{"formula": "Cd3HgZn4S8", "sg": "R3m", "xc": "r2SCAN meta-GGA", "enthalpy of formation [eV per atom]": -0.78}
{"formula": "Hf11Ru", "sg": "Immm", "case": "(010) in-plane biaxial strain of -1.2%", "xc": "DFT (PBEsol)", "density of states within about 0.4 eV of the Fermi energy [states/eV per atom]": 1.046, "energy difference ΔE with respect to the unstrained lattice [meV/atom]": 1.819, "mean biaxial stress (tension positive) [GPa]": -1.168}
{"formula": "CoCu5Al4", "sg": "P3m1", "xc": "r2SCAN+rVV10", "density of states within about 0.2 eV of the Fermi energy [states/eV per atom]": 0.376, "electron spin polarization in an energy window around E_F [%]": -23.95, "maximum local spin moment [μB]": 2.043}
{"formula": "η2-AlCu", "case": "(001) in-plane biaxial strain of +1.5%", "xc": "DFT-LDA", "density of states within about 0.2 eV of the Fermi energy [states/eV per atom]": 0.212}
{"formula": "SrO2 (strontium peroxide)", "sg": "Pnma", "case": "+1.6% biaxial strain in (001), no Poisson relaxation", "xc": "HSE06 hybrid DFT", "reflectivity at 589 nm [%]": 6.195, "refractive index n (λ = 589 nm)": 1.663, "k at 589 nm": 0.000, "refractive index n (λ = 193 nm)": 1.831, "k at 193 nm": 0.157}
{"formula": "Mn4NbGa3", "sg": "I4/mmm", "xc": "PET-OMat-S (machine-learned potential)", "isotropic shear modulus μ (Hill approximation) [GPa]": 49.00, "polycrystalline Young's modulus (Hill) [GPa]": 132.2, "C11 [GPa]": 256.0, "C12 [GPa]": 50.45, "C13 [GPa]": 130.8, "C33 [GPa]": 172.9}
{"formula": "CuAsSe4", "sg": "C2/m", "case": "+1.8% [100]/[010] shear strain", "xc": "PBEsol+DMFT", "maximum dynamically screened moment of a d shell in the paramagnetic state [μB]": 0.014, "max. d-shell μ_inst [μB]": 0.475, "quasiparticle mass enhancement factor m*/m_b": 1.004}
{"formula": "HfMnRhNi", "sg": "P-42m", "xc": "PET-OMat-S (machine-learned potential)", "volume [Å³ per atom]": 15.0}
{"formula": "Sc2Cr4Ge5", "sg": "Ibam", "xc": "DFT (PBE)", "maximum local spin moment [μB]": 0.980}
{"formula": "NbAu2", "sg": "P6/mmm", "case": "(11-20) in-plane biaxial strain of -1.5%", "xc": "PET-MAD-S 1.6 (machine-learned potential)", "volume [Å³ per atom]": 16.9, "experimental value": "unstrained NbAu2 (P6/mmm): volume = 16.69 Å³/atom (diffraction)"}
{"formula": "Mg2LaZnP3", "sg": "P63/mmc", "xc": "PET-OMAD-S+D3(BJ) (machine-learned potential)", "lowest Γ-point phonon frequency excluding acoustic modes (imaginary reported as negative) [1/cm]": 31.24}
{"formula": "RbTlSc2Te4", "sg": "P-6m2", "xc": "DFT (PBEsol)", "remark": "without LO-TO splitting", "top zone-centre optical mode [1/cm]": 246}